In2NSb (P-4m2) / r2SCAN / mean Fermi velocity 4.553 10⁵ m/s
tetragonal lanthanum copper silicide (LaCu2Si2) (I4/mmm), +4.5% uniaxial strain along [110] / PET-OMAD-S (machine-learned potential) / energy relative to the unstrained cell 12.91 meV/atom / uniaxial stress, positive in tension 5.384 GPa
Mg2CdZnO4 (P4/mmm) / SevenNet-l3i5 (machine-learned potential) (remark: without LO-TO splitting) / top optical phonon 533 cm-1
trigonal As1 Ga1 In1 Sb1 (P3m1), on the lattice of InAlAsSb / PBE (remark: doubtful) / shear modulus (Hill average) 24.88 GPa / Young's modulus (Hill average) 63.30 GPa / elastic constant C11 80.95 GPa / elastic constant C12 35.00 GPa / elastic constant C13 20.95 GPa / elastic constant C33 101.3 GPa
orthorhombic ordered Mg0.875Zn0.125O (Cmmm) / PBEsol / lowest optical phonon at the zone centre (negative if imaginary) 172.4 cm⁻¹ / mean electronic relative permittivity 3.376 / long-wavelength refractive index (mean over directions) 1.837
rutile SnO2 (P4_2/mnm), +3.6% biaxial strain in the (001) plane / PW91 / calculated smallest direct gap 0.700 eV; vs expt.: unstrained SnO2 (P42/mnm): band gap = 3.6 eV (bulk)
Se3 Te1 Ti1 W1, nanosheet, -0.75% biaxial strain in its plane / revPBE / density of states within about 0.2 eV of the Fermi level 0.539 states/eV per atom
cubic GaAs, -1.5% biaxial strain in the (110) plane / bond-order (force field) / volume 22.3 Å³/atom; vs expt.: unstrained GaAs (F-43m): volume = 22.59 Å³/atom (diffraction)